Computed values

Ta3HfSe8 (space group I-42m, no. 121); MACE-MPA-0 (machine-learned potential); formation energy per atom -0.5 eV/atom
In2ZnSe4 (space group Fmm2, no. 42); PBE (remark: doubtful: it includes the strain energy of another functional's geometry); E − E(I-4 ordering) 0.559 meV per atom
NbO2F (space group Amm2, no. 38); PBE0; computed minimum direct energy gap 4.281 eV; vs experiment: NbO2F (ReO3 type, Pm-3m): optical gap = 3.1 eV (diffuse reflectance)
CrMo2Ta3N6 (space group P3m1, no. 156); r2SCAN; DOS within ~0.4 eV of EF 0.419 states/eV per atom
NbMo3S8 (space group P-6m2, no. 187); PBE+D3(BJ); ρ 5.021 g/cm3; avg. NN distance rNN 2.415 Å; unit-cell edge length a 3.186 Å; cell parameter along the c axis 23.97 Å; avg. NN distance at the Nb site (6 neighbors) 2.441 Å
GeSi5N8 (space group I-4, no. 82), biaxially strained by +2% in the (110) plane; PBE; volume 10 Å³/atom
2H-GaSb; PBEsol; C44 24.43 GPa; Poisson's ratio (Hill) 0.251; Vickers hardness (empirical model) 4.592 GPa; longitudinal wave velocity of the polycrystalline aggregate 4.048 km/s; transverse wave speed cT in a polycrystalline solid 2.336 km/s; elastic Debye temperature θD 252.7 K; vs experiment: GaSb (F-43m): Poisson's ratio = 0.248 (isotropic average of measured elastic constants), microindentation hardness = 4.48 GPa, longitudinal speed of sound = 4.3 km/s, transverse speed of sound = 2.52 km/s, Debye temperature = 265 K
CdPbS2 (space group R-3m, no. 166); PBEsol; volume 23 Å³/atom
Zn2HgCd3Se6 (space group P3m1, no. 156), biaxially strained by +0.75% in the (0001) plane; Stillinger-Weber (force field); E_strain 1.078 meV per atom; average in-plane stress (σxx + σyy)/2 (tensile > 0) 0.879 GPa
NbTa3O10 (space group Pmm2, no. 25); SevenNet-0 (machine-learned potential); formation energy per atom -2.8 eV/atom
Ti2ZrPb3O9 (space group Pmm2, no. 25), biaxially strained by -1.5% in the (010) plane; PBEsol; E_strain 3.960 meV per atom; average in-plane stress (σxx + σyy)/2 (tensile > 0) -2.982 GPa
CdHgSTe (space group R3m, no. 160), biaxially strained by -0.75% in the (10-10) plane; PET-OMAD-S (machine-learned potential); E_strain 0.738 meV per atom; average in-plane stress (σxx + σyy)/2 (tensile > 0) -0.527 GPa
AlIn3P4 (space group P-43m, no. 215), biaxially strained by -2.4% in the (001) plane; GW (G0W0 from PBEsol); computed minimum direct energy gap 1.809 eV; vs experiment: AlIn3P4 (alloy, P63mc): band gap = 2.05 eV (nanostructure, 300 K, cathodoluminescence)
rock-salt CdS (space group Fm-3m); PBE; Poisson's ratio (Hill) 0.298; longitudinal wave velocity of the polycrystalline aggregate 4.510 km/s; transverse wave speed cT in a polycrystalline solid 2.419 km/s; elastic Debye temperature θD 293.1 K; vs experiment: CdS (P63mc): Poisson's ratio = 0.38, longitudinal speed of sound = 4.5 km/s (300 K), Debye temperature = 216 K (calorimetric, low-temperature limit, T = 0; Mn impurity present); CdS (wurtzite, P63mc): transverse speed of sound = 1.84 km/s
SnTaSe4, atomically thin sheet; PBEsol; DOS within ~0.2 eV of EF 0.269 states/eV per atom
Mn2TeO6 (space group P42/mnm); r2SCAN; maximum local spin moment 3.810 μB
Ge3Si (space group C2/m), +1% uniaxial strain along [001]; Tersoff (force field); lowest ω_opt(Γ) (< 0 if imaginary) 112.9 cm^-1
MgAl2S2Se2 (space group R-3m); PBE+D3(BJ); unit-cell edge length a 3.785 Å; cell parameter along the c axis 37.36 Å; ρ 3.228 g/cm3; avg. NN distance rNN 2.302 Å; shortest center-to-vertex distance in the Mg coordination polyhedron 2.557 Å; maximum first-shell bond length around magnesium 2.557 Å
MoBaS4 (space group I4_1/a, no. 88), -2% strain applied along the [001] axis; PBEsol; volume 27 Å³/atom
LiCNi3 (space group Pm-3m, no. 221); MACE-MPA-0 (machine-learned potential); longitudinal wave velocity of the polycrystalline aggregate 6.452 km/s; transverse wave speed cT in a polycrystalline solid 3.271 km/s; elastic Debye temperature θD 496.9 K
Ti2ZrHfO8 (space group C2/m, no. 12); PBEsol; formation energy per atom -3.3 eV/atom
Mo3ZrC2N2 (space group P-3m1, no. 164), biaxially strained by +2% in the (11-20) plane; PBEsol; volume 11 Å³/atom
NaH2As3O9 (space group P-1, no. 2), biaxially strained by +1% in the (001) plane, cell otherwise fixed; r²SCAN+rVV10; computed minimum direct energy gap 3.288 eV
VTaS5 (space group I4mm, no. 107), at p = 1.5 GPa; PBEsol; volume 30 Å³/atom